| crystal | space group | case | measured | theory | result |
|---|---|---|---|---|---|
| ordered Ga0.125Al0.875As | #25 | - | - | HSE06 | unit-cell parameter a 4.014 Å; lattice parameter b 8.028 Å; lattice parameter c 11.35 Å; crystal density 3.895 g/cm³; mean nearest-neighbour distance 2.457 Å; mean bond length at the As site for 4-fold coordination 2.458 Å |
| TaW3SSe7 | Cm | - | - | r2SCAN+D3(BJ) | unit-cell parameter a 26.43 Å; lattice parameter b 3.318 Å; lattice parameter c 5.756 Å; conventional-cell β 102.6 degrees |
| NiAs-type titanium monoselenide | - | Ag_Ti defect, 1/18 substitution | - | r2SCAN | unit-cell parameter a 3.495 Å; lattice parameter c 6.658 Å; average distance from the dopant site to its 6 nearest neighbors 2.698 Å; relative change in volume per atom 2.623 % |
| MgLuAlO4 | #160 | - | - | HSE06 | unit-cell parameter a 3.359 Å; lattice parameter c 24.71 Å; crystal density 5.990 g/cm³; mean nearest-neighbour distance 1.939 Å; shortest interatomic distance 1.811 Å |
| SrTa4O11 | #182 | Nb_Ta defect (site 2 of 2), 1/8 substitution | - | HSE06 | unit-cell parameter a 6.278 Å; lattice parameter c 12.32 Å; average distance from the dopant site to its 6 nearest neighbors 1.988 Å; relative change in volume per atom 0.051 % |
| Pb2CdS2Se | #139 | - | - | r2SCAN | unit-cell parameter a 4.180 Å; lattice parameter c 17.55 Å |
| ZrSe2I2 | - | Te_Se defect (site 1 of 2) in a sheet, 1/12 substitution | - | HSE06 | unit-cell parameter a 7.385 Å; lattice parameter b 12.85 Å; geometric thickness (center to center of the outermost atoms) 4.587 Å; avg. dopant–NN distance 2.494 Å; relative change in area per atom 0.440 % |
| Ca2Ag | #139 | Mg_Ag defect, 1/9 substitution | - | r2SCAN | unit-cell parameter a 3.744 Å; lattice parameter c 13.39 Å; average distance from the dopant site to its 8 nearest neighbors 3.301 Å; relative change in volume per atom 1.645 % |
| Sc8InS4 | I4/m | - | - | r2SCAN | unit-cell parameter a 12.18 Å; lattice parameter c 3.625 Å; crystal density 3.723 g/cm³; mean nearest-neighbour distance 2.558 Å; shortest interatomic distance 2.489 Å |
| Sr2Ag | #12 | K_Sr defect (3-fold site), 1/24 substitution | - | r2SCAN | unit-cell parameter a 14.31 Å; lattice parameter b 4.382 Å; lattice parameter c 9.600 Å; average distance from the dopant site to its 3 nearest neighbors 3.525 Å; relative change in volume per atom 0.422 % |
| ordered Ge0.6Si0.4 | #119 | - | - | r2SCAN | unit-cell parameter a 3.939 Å; lattice parameter c 27.85 Å |
| Ca2Pt2Sn | #12 | As_Sn defect, 1/6 substitution | - | r2SCAN | unit-cell parameter a 9.870 Å; lattice parameter b 5.708 Å; lattice parameter c 4.429 Å; average distance from the dopant site to its 4 nearest neighbors 2.640 Å; relative change in volume per atom -1.295 % |
| sulphur trioxide (SO3) | #14 | - | a = 6.2, b = 4.06, c = 9.31 Å (X-ray diffraction, on the paper's own axes) | r2SCAN+D3(BJ) | unit-cell parameter a 6.091 Å; lattice parameter b 4.046 Å; lattice parameter c 8.957 Å |
| CaPd12Sn3 | #123 | - | - | r2SCAN | unit-cell parameter a 4.031 Å; lattice parameter c 16.05 Å |
| Cu3Au-type HfIr3 | - | - | a = 3.933 Å | r2SCAN | unit-cell parameter a 3.942 Å; crystal density 20.47 g/cm³; mean nearest-neighbour distance 2.787 Å; mean bond length at the Hf site for 12-fold coordination 2.787 Å |
| La2Sn2O7 | Fd-3m | Lu substituting for La, 1 in 8 | - | HSE06 | unit-cell parameter a 10.65 Å; average distance from the dopant site to its 8 nearest neighbors 2.453 Å; relative change in volume per atom -1.368 % |
| Co2AsTe2 | - | Sn_As defect in a sheet, 1/7 substitution | - | r2SCAN | unit-cell parameter a 3.638 Å; geometric thickness (center to center of the outermost atoms) 5.394 Å; average distance from the dopant site to its 6 nearest neighbors 2.567 Å; relative change in area per atom 1.136 % |
| RbPt2Se3 | #166 | P_Se defect, 1/12 substitution | - | r2SCAN | unit-cell parameter a 7.440 Å; lattice parameter c 20.36 Å; average distance from the dopant site to its 3 nearest neighbors 2.301 Å; relative change in volume per atom -0.227 % |
| In5Ga2Te5Se2 | #8 | Bi_In defect (site 4 of 5), 1/15 substitution | - | r2SCAN | unit-cell parameter a 7.418 Å; lattice parameter b 4.280 Å; lattice parameter c 24.54 Å; average distance from the dopant site to its 6 nearest neighbors 3.145 Å; relative change in volume per atom 0.788 % |
| ZrSeTe | #8 | As_Te defect (site 1 of 4), 1/12 substitution | - | r2SCAN+D3(BJ) | unit-cell parameter a 14.65 Å; lattice parameter b 3.860 Å; lattice parameter c 13.48 Å; average distance from the dopant site to its 3 nearest neighbors 2.639 Å; relative change in volume per atom -1.619 % |
| Sr5Pd2Sn | #69 | - | - | r2SCAN | unit-cell parameter a 11.78 Å; lattice parameter b 11.79 Å; lattice parameter c 15.41 Å |
| Nb5Ru6Pt | Immm | - | - | r2SCAN | unit-cell parameter a 4.291 Å; lattice parameter b 6.824 Å; lattice parameter c 12.77 Å; crystal density 11.24 g/cm³; mean nearest-neighbour distance 2.651 Å; shortest interatomic distance 2.611 Å |
| ZrTi4 | I4/m | - | - | r2SCAN | unit-cell parameter a 6.642 Å; lattice parameter c 4.190 Å; crystal density 5.079 g/cm³; mean nearest-neighbour distance 2.864 Å; shortest interatomic distance 2.832 Å |
| Sn3TeSe3 | #11 | - | - | r2SCAN | unit-cell parameter a 8.954 Å; lattice parameter b 4.059 Å; lattice parameter c 11.68 Å |